DFT results

With PET-OMat-S+D3(BJ) (machine-learned potential), we obtain for berndtite (SnS$_2$) (space group P$\bar{3}$m1, #164) (remark: without LO-TO splitting) a highest zone-center phonon of 337 cm⁻¹. Experiment gives it a highest zone-centre phonon of 339 cm⁻¹ (single crystal, room-temperature far-infrared reflectivity).

Calculations on tetragonal TiTaW$_2$ (space group P4mm, #99) with PBE yield a formation energy of 0.00 eV per atom.

Calculations on tetragonal W$_2$RhAl$_5$ (space group P4/mmm, #123) with PBE yield a density of states within about 0.2 eV of the Fermi level of 0.663 states/eV per atom.

Calculations on hexagonal ordered Mg$_{0.5}$Zn$_{0.5}$O (space group P$\bar{6}$m2, #187) (uniaxial strain ε = -2% along [1$\bar{1}$00]) with PET-OMat-S (machine-learned potential) yield a lowest optical phonon at the zone centre (negative if imaginary) of 190.0 cm⁻¹.